DFT results

According to AM05, CSi9 (I-4) (+4.5% shear strain between [100] and [001]) has a computed band gap of 0.29 eV.
According to GGA-PBEsol, Sn3GeO8 (#12) (-3% axial strain in the [100] direction) has a computed band gap of 0.47 eV.
According to HSE, Al3PAs2 (P3m1) (+1.2% biaxial strain in the (0001) plane) has a computed band gap of 2.17 eV.
At the GGA-PBEsol level, HfZrO4 (R-3m) (on the lattice of HfVO4) shows a computed band gap of 3.70 eV.
At the rev-vdW-DF2 level, LaSbN2I2 (#25) (under 4 GPa pressure) shows a computed band gap of 0.00 eV.
At the DFT-LDA level, Mo2V2S7Se (#6) (-1% axial strain in the [001] direction) shows a computed band gap of 0.00 eV.
According to HSE06@PBE, SrBi2O6 (#162) (+3% axial strain in the [0001] direction) has a computed band gap of 2.84 eV. When unstrained SrBi2O6 (P-31m) is measured, the optical gap is 1.93 eV (diffuse reflectance).
At the r²SCAN level, LuYAl2O6 (R32) shows a computed band gap of 6.01 eV.
At the HSE level, AlB3N4 (#187) shows a computed band gap of 4.80 eV.
According to HSE06@PBE, α-tungsten trioxide (#130) (under 2 GPa pressure) has a computed band gap of 2.76 eV. In experiments on WO3 (P21/c) at ambient pressure, the band gap is 2.8 eV (approximate).
According to DFT-LDA, WMoO6 (#99) (under biaxial strain of +1% in the (001) plane) has a computed band gap of 0.00 eV.
According to r²SCAN, Sc3Ga5BAl3N12 (P31m) (-3% biaxial strain in the (10-10) plane) has a computed band gap of 2.64 eV.
At the DFT-LDA level, InGaSb2 (P3m1) (+1.5% shear strain between [11-20] and [1-100]) shows a computed band gap of 0.00 eV. In experiments on unstrained Ga0.5In0.5Sb (alloy, F-43m), the band gap is 0.34 eV.
At the r²SCAN+rVV10 level, SiC3 (#187) shows a computed band gap of 0.00 eV.
According to r²SCAN, ZrSi2O6 (#21) (under biaxial strain of +1.2% in the (001) plane) has a computed band gap of 5.57 eV.
At the DFT-LDA level, CaVS3 (#99) (NM calculation) shows a computed band gap of 0.00 eV.
At the PBE0@PBE level, Ga2AlP3 (#119) shows a computed band gap of 2.87 eV.
According to HSE06@PBE, Ge4S2SeTe (#6) (under biaxial strain of -1% in the (001) plane) has a computed band gap of 0.87 eV.
At the HSE level, MgHgZn2Te4 (#115) shows a computed band gap of 1.57 eV.
According to GGA-PBE, TiW (#65) (under biaxial strain of +0.8% in the (010) plane) has a computed band gap of 0.00 eV.
At the r²SCAN level, Pb2SnTiO6 (#6) shows a computed band gap of 2.44 eV.
At the HSEsol level, Hg2SeTe (#156) shows a computed band gap of 0.00 eV.
At the GGA-PBEsol level, BaSrZr2O6 (#225) shows a computed band gap of 3.19 eV.
At the GGA-PBEsol level, alpha-lithium iron phosphate (+1.5% axial strain in the [100] direction) (remark: not the ground state; doubtful: the gap is so narrow that the bands may be crossed or inverted) shows a computed band gap of 0.12 eV.
At the HSE06@PBE level, CdHgZnTe3 (#44) shows a computed band gap of 1.07 eV.
According to HSE, rock-salt SrO (Fm-3m) has a computed band gap of 4.94 eV. When it is measured, the band gap is 5.7 eV.
According to LDA (VWN), WMoP2I2 (P-6m2) has a computed band gap of 0.00 eV.
At the HSE level, Si3GeSn2 (#44) (remark: doubtful: the step to a band edge, which was taken from another method's bands, may not hold here) shows a computed band gap of 0.82 eV.
At the GGA-PBE level, GeSi2 (Cm) (-0.8% uniaxial strain along [010]) shows a computed band gap of 0.33 eV.
At the DFT-LDA level, Ga3AlAs4 (#8) (-4.5% (010) biaxial strain, out-of-plane dimension fixed) shows a computed band gap of 0.63 eV. When Ga0.75Al0.25As (alloy, F-43m) is measured, the band gap is 1.81 eV (film, 300 K, direct, reflectivity).
According to HSEsol, NaCoF4 (#65) has a computed band gap of 4.03 eV.
According to LDA+SOC, HfSeTe (P2/m) (+2.4% uniaxial strain along [100], other dimensions held) has a computed band gap of 0.00 eV.